DFT results

Pb3SnTe4 (P4/mmm, No. 123), (0 0 1) facet, outermost layer PbTe, subsurface SnTe, from the bulk band edges by r²SCAN+rVV10 → E_vac − E_CBM 3.5 eV
B1 calcium selenide, (1 1 0) facet, outermost layer a half-occupied layer of CaSe, subsurface CaSe, from the bulk band edges by r²SCAN+rVV10 → E_vac − E_CBM 2.5 eV; vs lab value: CaSe (Fm-3m): electron affinity 2.32 eV (temperature dependence of conductivity and thermionic emission)
Zn2SnGeN4 (I-4, No. 82), (1 1 0) facet, outermost layer ZnGeN2, subsurface N, from the bulk band edges by hybrid DFT (HSE06) → E_vac − E_CBM 4.7 eV
Sb4(P2Se6)3 (P21/c, No. 14), (1 0 0) facet, outermost layer 2 Se, subsurface Se, from the bulk band edges by r²SCAN+rVV10 → E_vac − E_CBM 4.0 eV
iridium diphosphide (IrP2) (P21/c, No. 14), (1 0 0) facet, outermost layer P, subsurface Ir, from the bulk band edges by DFT (r2SCAN) → E_vac − E_CBM 4.7 eV
Ca2Bi (I4/mmm, No. 139), (1 0 1) facet, outermost layer a half-occupied layer of Ca, subsurface Ca and Bi, from the bulk band edges by r²SCAN+rVV10 → E_vac − E_CBM 2.6 eV
WMoSe4 (P-6m2), (0001) surface, ending in Se over Mo, from the bulk band edges by r²SCAN+rVV10 → E_vac − E_CBM 4.1 eV
AgCuCrF6 (C2/c, No. 15), (1 1 0) facet, outermost layer Cu (out of CuCrF), subsurface 2 F (out of 3 F), F (out of 3 F), CrF (out of CuCrF) and F, from the bulk band edges by hybrid DFT (HSE06) → E_vac − E_CBM 2.8 eV
sodium trihydrogen selenite (NaH3Se2O6) (P21/c, No. 14), (0 0 1) facet, outermost layer O, subsurface HSe, from the bulk band edges by DFT (r2SCAN) → E_vac − E_CBM 1.8 eV
La15GdO24 (C2, No. 5), (1 1 0) facet, outermost layer LaO2, subsurface O, from the bulk band edges by hybrid DFT (HSE06) → E_vac − E_CBM 0.0 eV
Ba3Nb2O2(PO4)4 (P-1), (010) surface, ending in half a plane of BaO2 over O, from the bulk band edges by DFT (r2SCAN) → E_vac − E_CBM 2.9 eV
Lu3AlO6 (R-3, No. 148), (11-20) facet, outermost layer a half-occupied layer of O, subsurface O and 2 Lu, from the bulk band edges by DFT (r2SCAN) → E_vac − E_CBM 0.7 eV
VFe4AlSi2 (R-3m), (0001) surface, ending in Fe over Si, from the bulk band edges by hybrid DFT (HSE06) → E_vac − E_CBM 2.5 eV
Zn4P6N12S (I-43m), (100) surface, ending in half a plane of P over 2 Zn, from the bulk band edges by hybrid DFT (HSE06) → E_vac − E_CBM 1.4 eV
K2Cu(CO3)2 (Fdd2, No. 43), (1 0 0) facet, outermost layer O, subsurface KCO, O and Cu, from the bulk band edges by hybrid DFT (HSE06) → E_vac − E_CBM 2.8 eV
CuHgSCl (Pmma), (010) surface, ending in HgS over CuCl, from the bulk band edges by r²SCAN+rVV10 → E_vac − E_CBM 3.7 eV
Sr2RhF7 (P21/c), (102) surface, ending in F over 4 F and SrRh, from the bulk band edges by DFT (r2SCAN) → E_vac − E_CBM 4.2 eV
SrZnSbF (P4/nmm, No. 129), (1 0 0) facet, outermost layer SrZnSbF, subsurface SrZnSbF, from the bulk band edges by hybrid DFT (HSE06) → E_vac − E_CBM 3.0 eV
Sr3CaSn4O12 (Pm), (010) surface, ending in 2 O over 2 Sn, from the bulk band edges by DFT (r2SCAN) → E_vac − E_CBM 3.6 eV
Ge7Si25 (P1, No. 1), (0 0 1) facet, outermost layer Ge3Si, subsurface GeSi3, from the bulk band edges by hybrid DFT (HSE06) → E_vac − E_CBM 4.0 eV
γ-boron, (0 1 1) facet, outermost layer B, subsurface B, B and B, from the bulk band edges by hybrid DFT (HSE06) → E_vac − E_CBM 3.2 eV
KVO2(SO4)·3H2O (P21, No. 4), (0 0 1) facet, outermost layer OH, subsurface O, from the bulk band edges by hybrid DFT (HSE06) → E_vac − E_CBM 3.8 eV
CsAuTe (Pmma, No. 51), (0 1 2) facet, outermost layer Te, subsurface Cs, from the bulk band edges by hybrid DFT (HSE06) → E_vac − E_CBM 2.9 eV
pucherite (bismuth orthovanadate), (0 0 1) facet, outermost layer O, subsurface O and BiV, from the bulk band edges by hybrid DFT (HSE06) → E_vac − E_CBM 4.5 eV
In2S3 (I41/amd), (001) surface, ending in 2 S over 2 In, 2 S and In, from the bulk band edges by hybrid DFT (HSE06) → E_vac − E_CBM 4.8 eV
BaPdF4 (I4/mcm, No. 140), (1 1 2) facet, outermost layer F, subsurface 2 F, from the bulk band edges by hybrid DFT (HSE06) → E_vac − E_CBM 3.9 eV
cubic K3Sb (Fm-3m), (110) surface, ending in K3Sb over K3Sb, from the bulk band edges by hybrid DFT (HSE06) → E_vac − E_CBM 1.8 eV; vs lab value: K3Sb (cubic, Fm-3m): electron affinity 0.9 eV (p-type photocathode)
boron subarsenide (B6As), (0001) facet, outermost layer 3 B, subsurface As, from the bulk band edges by hybrid DFT (HSE06) → E_vac − E_CBM 3.5 eV
bismuth nickelate (BiNiO3) (P21/m, No. 11), (1 1 0) facet, outermost layer O, subsurface Bi2O, from the bulk band edges by hybrid DFT (HSE06) → E_vac − E_CBM 3.7 eV
double perovskite YNMO, (0 1 0) facet, outermost layer O, subsurface O and Y, from the bulk band edges by hybrid DFT (HSE06) → E_vac − E_CBM 3.8 eV
In2AlN3 (Cmc21, No. 36), (1 1 0) facet, outermost layer N, subsurface In, from the bulk band edges by DFT (r2SCAN) → E_vac − E_CBM 4.3 eV
anhydrous zinc sulfate (ZnSO4) (Cmcm, No. 63), (1 1 2) facet, outermost layer O, subsurface O and O, from the bulk band edges by DFT (r2SCAN) → E_vac − E_CBM 3.7 eV